DFT results

HfO₈SiTi₂ (100) surface (space group #35), thickness t = 9.6 Å
functional: GW (G₀W₀@PBE)
computed min. direct gap: 3.479 eV

Se₄TeZr (space group #12)
functional: r2SCAN+D3(BJ)
computed min. direct gap: 0.722 eV

GaAl2BP4 (space group P3m1), (11-20) surface, 5.5 Å film
functional: hybrid DFT (HSE06)
computed min. direct gap: 1.155 eV

Sn₂SrTe₃ (100) surface (space group #71), thickness t = 9.1 Å
functional: HSEsol
computed min. direct gap: 1.407 eV

Sn2GeSi (space group P21/m), (010) surface, 8.6 Å film, hydrogen-capped
functional: hybrid DFT (HSE06)
computed min. direct gap: 1.760 eV
surface formation energy with respect to the bulk and H₂ molecules: 0.317 J/m2

Hf₃S₂SeTe₃ (space group #157), 2D sheet, 2-layer-thick film
functional: sX-LDA
remark: doubtful: the gap is so narrow that the bands may be crossed or inverted
computed min. direct gap: 0.796 eV

Al5PSb4 (space group R3m), (11-20) surface, 6.4 Å film
functional: HISS
computed min. direct gap: 0.854 eV

In2Ga3AsSb4 (space group R3m), (11-20) surface, 8.8 Å film
functional: hybrid DFT (HSE06)
computed min. direct gap: 1.455 eV

HfIn₂O₅ (001) surface (space group #63), thickness t = 10.7 Å
functional: GW (G₀W₀@PBEsol)
computed min. direct gap: 3.919 eV

HfLi₂Na₂O₄ (001) surface (space group #12), thickness t = 6.1 Å
functional: hybrid DFT (HSE06)
computed min. direct gap: 4.319 eV

PbSnTe₂ (11-20) surface (space group #160), thickness t = 6.6 Å
functional: DFT (PBEsol)
computed min. direct gap: 0.375 eV

CdF₆Zr (001) surface (space group #225), thickness t = 8.4 Å
functional: hybrid DFT (HSE06)
computed min. direct gap: 7.789 eV

CdPbSTe (11-20) surface (space group #160), thickness t = 6.3 Å
functional: HSE06@PBE
computed min. direct gap: 2.660 eV

Cd₂O₄Sn (100) surface (space group #12), thickness t = 10.0 Å
functional: hybrid DFT (HSE06)
computed min. direct gap: 2.235 eV

BiCuP₂Se₆ (space group #148)
functional: HSEsol
computed min. direct gap: 2.264 eV
experiment: BiCuP2Se6 (P-31c): band gap 1.2 eV (powder, 295 K, diffuse reflectance)

AgScSe₂ (001) surface (space group #19), thickness t = 19.6 Å
functional: HSE12s
computed min. direct gap: 1.861 eV